{"compound": "HfReS2Se2", "space_group": "P-6m2", "system": "-1.2% biaxial strain in the (0001) plane", "method": "PBE+D3(BJ)", "volume [Å³ per atom]": 20}
{"compound": "In4N3As", "space_group": "P3m1", "method": "DFT (PBEsol)", "volume [Å³ per atom]": 18}
{"compound": "RuCuZn4", "space_group": "P6/mmm", "method": "DFT (PBE)", "volume [Å³ per atom]": 14}
{"compound": "MgCd2Hg3Se6", "space_group": "P3m1", "system": "+1% axial strain in the [1-100] direction", "method": "DFT (PBEsol)", "volume [Å³ per atom]": 28}
{"compound": "MoVAs3", "space_group": "C2/m", "method": "DFT (PBE)", "volume [Å³ per atom]": 17}
{"compound": "D022 titanium trialuminide", "method": "DFT (PBEsol)", "volume [Å³ per atom]": 16}
{"compound": "CoZn2O3", "space_group": "Cm", "method": "DFT (PBEsol)", "volume [Å³ per atom]": 12}
{"compound": "HfZrCrN3", "space_group": "Imm2", "method": "DFT (PBEsol)", "remark": "doubtful", "volume [Å³ per atom]": 11}
{"compound": "Co3Al", "space_group": "P-6m2", "method": "MACE-MPA-0 (machine-learned potential)", "volume [Å³ per atom]": 12}
{"compound": "CaZn2Sb2", "space_group": "P-3m1", "system": "at 2 GPa", "method": "PET-OMAD-S (machine-learned potential)", "volume [Å³ per atom]": 24, "experimental value": "CaZn2Sb2 (P-3m1) at ambient pressure: volume = 25.50 Å³/atom (diffraction)"}
{"compound": "rutile germanium dioxide", "system": "-0.75% axial strain in the [001] direction", "method": "DFT (LDA)", "volume [Å³ per atom]": 9, "experimental value": "unstrained GeO2 (P42/mnm): volume = 9.20 Å³/atom (diffraction)"}
{"compound": "Na3Bi2", "space_group": "C2/c", "method": "SevenNet-l3i5 (machine-learned potential)", "volume [Å³ per atom]": 32}